Calculated properties

* NiSi$_2$ (space group I4/mmm, No. 139): GFN1-xTB (tight binding) (remark: doubtful: it relaxed to a cell whose proportions differ from the given one's by over 8%) V/N 15.3 Å³ per atom; vs lab value: NiSi2 (Fm-3m): volume = 13.17 Å³/atom (diffraction)
* NaLiFe$_2$F$_6$ (space group Amm2, No. 38), +1% uniaxial strain along [100], other dimensions held: DFT (PBEsol) average nearest-neighbour interatomic distance 2.076 Å, minimum first-shell distance around F 2.031 Å, maximum distance from F to its first-shell neighbors 2.267 Å
* Ca$_2$O (space group R$\bar{3}$m, No. 166): vdW-DF-cx lowest optical phonon frequency at Γ (imaginary shown as negative) 129.2 cm-1
* ScNbSi$_2$ (space group Pmc2$_1$, No. 26): DFT (PBE) electronic DOS in a window of about ±0.2 eV centered on the Fermi energy 0.267 states/eV per atom
* AlPO$_4$ (space group I$\bar{4}$, No. 82): DFT (PBEsol) V/N 15.8 Å³ per atom; vs lab value: AlPO4 (P3121): volume = 12.86 Å³/atom (diffraction)
* Janus SnSSe (space group P3m1): PBE+D3(BJ) C13 15.90 GPa, C33 31.74 GPa, C44 11.28 GPa, Poisson's ratio (Hill) 0.247
* fluorite-type MgF$_2$: PET-OMAD-S (machine-learned potential) lowest optical phonon frequency at Γ (imaginary shown as negative) 255.6 cm-1
* InAl$_3$N$_4$ (space group P3m1, No. 156), at 10 GPa: PBE+D3(BJ) V/N 11.1 Å³ per atom
* ScIn$_7$N$_8$ (space group C2/m, No. 12), -3% uniaxial strain along [001], other dimensions held: GFN1-xTB (tight binding) strain energy per atom 8.656 meV/atom, uniaxial stress (tension positive) -8.437 GPa
* MgZnSe$_2$ (space group P4/mmm, No. 123): MS2 (remark: doubtful) electronic DOS in a window of about ±0.2 eV centered on the Fermi energy 0.104 states/eV per atom
* GaAlB2Sb4 (space group Pmm2): rVV10 calculated E$_{gap}$ 0.00 eV
* RuAg (space group Cmmm, No. 65), at 6 GPa: AM05 electronic DOS in a window of about ±0.2 eV centered on the Fermi energy 1.413 states/eV per atom, average v$_F$ 3.514 10⁵ m/s, highest spin moment of any atom 0.000 μ_B
* FeCuPdNi (space group Pmm2): DFT (PBE) electronic DOS in a window of about ±0.4 eV centered on the Fermi energy 0.910 states/eV per atom, DOS spin polarization near E$_F$ -63.86 %, highest spin moment of any atom 3.198 μ_B
* In4Ga2P3As3 (space group Cm): PET-OMAD-S (machine-learned potential) ΔH$_f$ -0.23 eV atom⁻¹
* Zr$_2$S$_3$Se (space group P3m1, No. 156): GLLB-SC direction-averaged hole mass m$_h$ (harmonic mean) 0.372 mₑ
* Ga$_2$AlP$_3$ (space group C222, No. 21), -3% biaxial strain in the (010) plane: DFT (PBE) V/N 20.1 Å³ per atom
* CaCeFe$_2$O$_6$ (space group R32, No. 155), at 8 GPa: DFT (PBEsol) net magnetization 0.48 μB/atom
* CoIrGeSi (space group Pmn21): DFT (PBE) (remark: doubtful: it relaxed to a cell whose proportions differ from the given one's by over 8%) V/N 14.1 Å³ per atom
* Cs2Pb2Cl3I3 (space group Pmm2): DFT (PBE) electron band mass 0.27 mₑ
* MgGeN$_2$ (space group P2$_1$/c, No. 14), -2% biaxial strain in the (010) plane: PET-OMAD-S (machine-learned potential) strain energy per atom 5.588 meV/atom, average in-plane normal stress (+ tensile, − compressive) -3.430 GPa
* Tl2VCS (space group P-6m2), spins alternating (10-11) planes: DFT-LDA ρ$_{calc}$ 8.931 g/cc, average nearest-neighbour interatomic distance 2.422 Å
* In3P2As (space group Imm2): PBEsol+D3 V/N 26.3 Å³ per atom
* In$_2$GaSb$_3$ (space group I$\bar{4}$m2, No. 119): PET-MAD-S 1.6 (machine-learned potential) C44 31.82 GPa, Poisson's ratio (Hill) 0.269, H$_V$ (empirical estimate) 3.626 GPa, polycrystalline longitudinal elastic wave velocity v$_l$ 3.687 km s⁻¹, transverse acoustic velocity v$_T$ in polycrystalline form 2.074 km s⁻¹, Debye characteristic temperature from elastic data 214.3 K
* Fe$_3$Ag$_3$Ga$_2$ (space group Pmmm, No. 47): DFT (PBE) V/N 14.9 Å³ per atom